Computed values

Task: estimate the TPSS result for a neutral missing Ge atom (VGe) (site 3 of 11) in PbGe11 in P3m1, No. 156 (Ge-rich case, periodic cell with 48 atoms) (remark: doubtful: it includes the strain energy of another functional's geometry).
Answer: formation energy -0.7 eV

Q: What does PBE+D3(BJ) give for a neutral Se antisite on the Mo site (SeMo) (site 1 of 3) in ordered W0.25Mo0.75S0.75Se1.25 in P3m1, No. 156 (36-atom simulation cell)?
A: The mean outward shift of the defect site's first shell of neighbours is 0.135 Å and the largest shift of a host atom is 0.202 Å.

Task: estimate the PBEsol result for Te substituting for As (TeAs) in Al3P2As in P3m1, No. 156 (1-in-4 replacement) (remark: doubtful: it includes the strain energy of another functional's geometry).
Answer: substitution energy 1.1 eV

Task: estimate the PBEsol result for tr3-CaSi2.
Answer: volume 22 Å³/atom
In experiments on CaSi2 (P-3m1), the volume is 22.25 Å³/atom (diffraction).

Task: estimate the LDA result for a neutral missing Se atom (VSe) (site 1 of 3) in ordered MoS0.5Se1.5 in P3m1, No. 156 (relative to the pure elements, supercell of 24 atoms) (remark: doubtful: it includes the strain energy of another functional's geometry).
Answer: formation energy 3.0 eV

Task: estimate the LDA result for Sn3PbSe4 in Pm-3m.
Answer: bulk modulus 62 GPa

Q: What does r2SCAN give for ordered LiTa0.5Nb0.5O3 in R3, No. 146?
A: The energy of mixing from LiNbO3 and LiTaO3 in the R3c structure is 2.105 meV/atom.

Task: estimate the PBE result for the (10-10) surface plane of InGa2Al3Sb6 in P31m, No. 157 (20.0 Å thick film).
Answer: surface energy 0.4 J/m2